{"formula": "Au1 Cu2 Sn4", "case": "slab model of the (0001) surface, about 9 Å thick, orientation given in the ordered crystal's axes, with lead in place of the outermost tin", "xc": "PBEsol", "workfunction [eV]": 3.93}
{"formula": "Hf1 S6 Sn2", "sg": "C2/m", "case": "2D form, 2-layer slab", "xc": "r²SCAN+D3(BJ)", "cleaving energy [J m⁻²]": 0.31}
{"formula": "Ba2 Ca1 O6 Pd3", "sg": "Fmmm", "case": "Ga atom occupying a Pd lattice site (GaPd) (site 2 of 2), 1 out of 6", "xc": "r2SCAN", "total magnetization of the cell [μB]": 1, "largest atomic spin magnetic moment [μB]": 0.651}
{"formula": "Al1 B1 Ba1 F2 O3", "sg": "P6_3/m", "measured": "Al1 B1 Ba1 F2 O3 (P-62c): optical gap 7.52 eV (UV absorption edge)", "xc": "r²SCAN+D4", "calculated maximum gap around the Fermi energy [eV]": 7.080, "calculated energy gap between occupied and unoccupied states [eV]": 7.080}
{"formula": "Cl1 Gd1 O3 Se1(010) slab", "sg": "Pnma", "case": "film thickness 10.5 Å", "xc": "HISS", "valence band maximum below the vacuum level [eV]": 8.69}
{"formula": "Hf5 N6 Nb1", "sg": "P-6m2", "case": "neutral H at an interstitial site (H_i), 48-atom cell, μ_i = μ_i(pure element)", "xc": "MS-PBEl", "remark": "doubtful: it includes the strain energy of another functional's geometry", "E_form [eV]": 0.41}
{"formula": "NaGeBiTe3", "sg": "P3m1", "xc": "HSE06", "V/N [Å3/atom]": 30.9}
{"formula": "Ru2Co", "sg": "P-3m1", "xc": "PBEsol+DMFT", "calculated band gap E_g [eV]": 0.00}